| Crystal | Space group | measured | Method | V/N [Å^3/atom] |
|---|---|---|---|---|
| BaLa₂V₂O₇ | I4/mmm, No. 139 | - | DFT (r2SCAN) | 13 |
| BaSr4O5 | C2/m | - | r2SCAN+rVV10 | 18 |
| ThZrO4 | Fd-3m | - | DFT (r2SCAN) | 13 |
| AgNpO₄ | R3̄m, No. 166 | - | DFT (r2SCAN) | 13 |
| AlOI | Pca21 | - | HSE06+D3 | 22 |
| Nb₁₈Sb₁₁Te₃₁ | P3m1, No. 156 | - | r2SCAN+rVV10 | 24 |
| RhPdCu₂ZnAl₃ | R3m, No. 160 | - | HSEsol | 13 |
| crocoite (lead chromate) | - | volume = 14.67 Å³/atom (diffraction) | DFT (r2SCAN) | 15 |
| Zr3Ni3Sb4 | I-43d | volume = 18.60 Å³/atom (295 K, diffraction) | DFT (r2SCAN) | 19 |
| HgIr₂S₅ | C2/m, No. 12 | - | DFT (r2SCAN) | 21 |
| Ba₃O₂(O₂) | I4/mmm, No. 139 | - | DFT (r2SCAN) | 20 |
| Sc5Sb3O12 | I-43m | - | DFT (r2SCAN) | 13 |
| Na₁₄Cd₃Sb₄O₂₀ | P1̄, No. 2 | - | DFT (r2SCAN) | 12 |
| Ba₁₅AgCu₈W₈O₄₈ | Pmm2, No. 25 | - | r2SCAN+U | 14 |
| K₃Mg₂F₇ | I4/mmm, No. 139 | - | r2SCAN+rVV10 | 14 |
| Zr₄H | P3m1, No. 156 | - | DFT (r2SCAN) | 19 |
| TiCoGa₅ | P4/mmm, No. 123 | - | DFT (r2SCAN) | 15 |
| BeGa₂GeAs₄ | I4̄2m, No. 121 | - | hybrid DFT (HSE06) | 21 |
| Chevrel-phase NdMo₆S₈ | - | - | DFT (r2SCAN) | 19 |
| MgBe₇Si₈N₁₆ | P1, No. 1 | - | hybrid DFT (HSE06) | 9 |
| Mg2In12Sn10PTe23 | Imm2 | - | r2SCAN+rVV10 | 30 |
| BaTa2O6 | Fm-3m | - | hybrid DFT (HSE06) | 14 |
| SrAg₂GeSe₄ | I222, No. 23 | - | r2SCAN+rVV10 | 25 |
| ThB2O5 | P21/c | ThB2O5 (C2/c): volume = 12.59 Å³/atom (diffraction) | DFT (r2SCAN) | 10 |
| Sm₄MgRu | F4̄3m, No. 216 | - | DFT (r2SCAN) | 28 |
| Co₃Cu₄ | I4/mmm, No. 139 | - | DFT (r2SCAN) | 11 |
| Li17In21O40 | Cm | - | DFT (r2SCAN) | 11 |
| Sr₂NF (strontium nitride fluoride) | R3̄m, No. 166 | - | r2SCAN+rVV10 | 19 |
| Li₂CuAl₄Si₂ | I4/mmm, No. 139 | - | DFT (r2SCAN) | 17 |
| La₂HfO₅ | C2/c, No. 15 | - | hybrid DFT (HSE06) | 15 |
| full-Heusler ScPd₂Sn | - | volume = 17.19 Å³/atom (diffraction) | DFT (r2SCAN) | 18 |
| Y8Ga15Sb | P3m1 | - | DFT (r2SCAN) | 21 |